1. AgY₂KTe₄ [Cmcm, #63]: r²SCAN+rVV10 K0 38 GPa
2. Hf3V2N6 [R-3m]: DFT-PBEsol K0 239 GPa
3. Sc₂Au₄PtMgO₈ [C2/m, #12]: DFT-r2SCAN K0 145 GPa
4. Ti₄In₂Mn₂N₅ [P-3m1, #164]: DFT-r2SCAN K0 135 GPa
5. Mo₂PbSrO₈ [I-4, #82]: r²SCAN+rVV10 K0 79 GPa
6. RuCa₂H₆ [Fm-3m, #225]: r²SCAN+rVV10 K0 63 GPa
7. Sc₂YGe₆SbTe₁₂ [C2/m, #12]: DFT-r2SCAN K0 33 GPa
8. MgZnBeTe3 [P61]: r²SCAN+rVV10 K0 48 GPa
9. Ni3In2Sn [P6/mmm]: DFT-r2SCAN K0 122 GPa
10. RuSmGe [I4/mmm, #139]: DFT-r2SCAN K0 91 GPa
11. Re₂NbTa [Fm-3m, #225]: DFT-r2SCAN K0 289 GPa
12. ZrPo₂ [P-3m1, #164]: r²SCAN+D4 K0 24 GPa
13. Mg2RhAgSb2 [P-42m]: r²SCAN+rVV10 K0 79 GPa
14. Zr4TlC2 [P63/mmc]: DFT-r2SCAN K0 126 GPa
15. ThN₂ [C2/m, #12]: DFT-r2SCAN K0 138 GPa
16. PbPd₆Mn₃ [P4/mmm, #123]: DFT-r2SCAN K0 139 GPa
17. Ru₂Ta [Pnma, #62]: DFT-r2SCAN K0 281 GPa
18. AlSc₃Mn₂Mg₂Li₄O₁₂ [C2, #5]: r²SCAN+U K0 144 GPa
19. Sc₂SiO₅ [P2₁/c, #14]: DFT-r2SCAN K0 125 GPa
20. VNb₂C₃ [P4/nmm, #129]: DFT-PBEsol K0 316 GPa
21. CdMgSr₂As₂Se [R3m, #160]: DFT-r2SCAN K0 50 GPa
22. LaCuSb2 [I4/mmm]: DFT-r2SCAN K0 70 GPa
23. tetragonal WPbO₄: DFT-r2SCAN K0 76 GPa; vs experiment: bulk modulus = 64 GPa (single crystal, high-pressure single-crystal X-ray diffraction)
24. GaY₃N [Pm-3m, #221]: r²SCAN+rVV10 K0 97 GPa
25. V4Au2C3 [P-3m1]: DFT-r2SCAN K0 223 GPa
26. HfY₈N₈F₂ [R-3m, #166]: r²SCAN+rVV10 K0 146 GPa
27. TiPaLaN₃ [Imm2, #44]: DFT-r2SCAN K0 172 GPa
28. Sc₃Si₂ [P4/mbm, #127]: DFT-r2SCAN K0 95 GPa
29. BePo [P6₃mc, #186]: DFT-r2SCAN K0 50 GPa
30. V₂BeO₆ [P-1, #2]: r²SCAN+U K0 19 GPa
31. PdY₅Ge₂ [Cmcm, #63]: DFT-r2SCAN K0 71 GPa
32. Ca2Ru3O8 [R-3m]: DFT-r2SCAN K0 133 GPa